{"formula": "Al2O3", "sg": "R-3", "case": "(0001) biaxial strain, ε = -1.5%", "xc": "GW (G₀W₀@PBE)", "calculated bandgap [eV]": 8.7, "expt.": "unstrained Al2O3 (phase not stated): band gap 9.0 eV (bulk)"}
{"formula": "HfGeO4", "sg": "Cmmm", "xc": "GW (G₀W₀@PBE)", "calculated bandgap [eV]": 3.0}
{"formula": "Sc2LuAlO6", "sg": "R3", "xc": "PW91", "calculated bandgap [eV]": 4.4}
{"formula": "SrSe", "sg": "Fm-3m", "case": "shear strain of +3.6% between the [001] and [110] directions", "xc": "GW (G₀W₀@PBE)", "calculated bandgap [eV]": 3.3, "expt.": "unstrained SrSe (NaCl structure, Fm-3m): band gap 3.81 eV (2 K, indirect, X-Gamma)"}
{"formula": "zircon-type LaVO4", "case": "(100) biaxial strain, ε = +3%", "xc": "DFT-LDA", "calculated bandgap [eV]": 2.8, "expt.": "LaVO4 (P21/c): optical gap 3.4 eV (roughly, from a Tauc plot that assumes an indirect gap, at room temperature, by diffuse reflectance, on a polycrystal)"}
{"formula": "Pt2Si", "sg": "I4/mmm", "case": "+3.6% uniaxial strain along [100]", "xc": "GGA-PBE", "calculated bandgap [eV]": 0.0}
{"formula": "MgAl2O4 spinel", "sg": "Fd-3m", "xc": "HSE06@PBE", "calculated bandgap [eV]": 7.1}
{"formula": "ordered Ga0.5Al0.5P0.25As0.75", "sg": "Cm", "xc": "r²SCAN", "calculated bandgap [eV]": 1.3}
{"formula": "ordered SnS1.5Se0.5", "sg": "P3m1", "case": "(0001) biaxial strain, ε = +0.5%", "xc": "PBE0@PBE", "calculated bandgap [eV]": 2.0}
{"formula": "LaMnPS", "sg": "P4/nmm", "xc": "r²SCAN+rVV10", "calculated bandgap [eV]": 0.0}
{"formula": "Ba2ZrSnO6", "sg": "P4/mmm", "xc": "GGA-PBEsol", "calculated bandgap [eV]": 2.3, "expt.": "BaZr0.5Sn0.5O3 (alloy, Pm-3m): band gap 4.2 eV (UV-vis diffuse reflectance at room temperature)"}
{"formula": "β-Si3N4", "sg": "P63/m", "case": "started as P63", "xc": "mBJ", "calculated bandgap [eV]": 5.8, "expt.": "Si3N4 (amorphous): band gap 5.0 eV (approximate value)"}
{"formula": "L21 Co2FeAl", "xc": "vdW-DF-cx", "calculated bandgap [eV]": 0.0}
{"formula": "HfSn2S5Se", "case": "2D form", "xc": "optB88-vdW", "calculated bandgap [eV]": 0.8}
{"formula": "hexagonal ZnS", "xc": "GW (G₀W₀@PBE)", "calculated bandgap [eV]": 3.2, "expt.": "band gap 3.91 eV (2H, 2 K, gap at Gamma)"}
{"formula": "tetragonal BaTiO3", "case": "at 4 GPa", "xc": "GW (G₀W₀@PBE)", "calculated bandgap [eV]": 3.3, "expt.": "BaTiO3 (P4mm): band gap 3.3 eV (n-type)"}
{"formula": "Cs2SiF6", "sg": "Fm-3m", "case": "on the lattice of Rb2SiF6", "xc": "r²SCAN", "calculated bandgap [eV]": 9.0}
{"formula": "TiWAl6", "sg": "C2/m", "xc": "GGA-PBEsol", "calculated bandgap [eV]": 0.0}
{"formula": "ordered Ge0.5Si2.5N4", "sg": "Pm", "case": "(001) biaxial strain, ε = -0.75%", "xc": "DFT-LDA", "calculated bandgap [eV]": 3.8}
{"formula": "SiGe", "sg": "Cm", "xc": "r²SCAN", "calculated bandgap [eV]": 0.8, "expt.": "Si0.5Ge0.5 (alloy, amorphous): optical gap 1.45 eV (film, hydrogenated a-Si,Ge:H, about 50 at.% Ge, glow discharge, Tauc plot)"}
{"formula": "AlCl3", "sg": "C2/m", "case": "uniaxial strain ε = +0.5% along [010]", "xc": "PBEsol+D3", "calculated bandgap [eV]": 4.8}
{"formula": "NbS2Cl2", "case": "2D form, using the NbS2Br2 cell parameters", "xc": "HSE06@PBE", "calculated bandgap [eV]": 2.5}
{"formula": "HfZrGeSnO8", "sg": "I-4", "xc": "GGA-PBEsol", "calculated bandgap [eV]": 3.4}
{"formula": "HfZr2GeS8", "sg": "Pmm2", "xc": "HSE", "calculated bandgap [eV]": 0.0}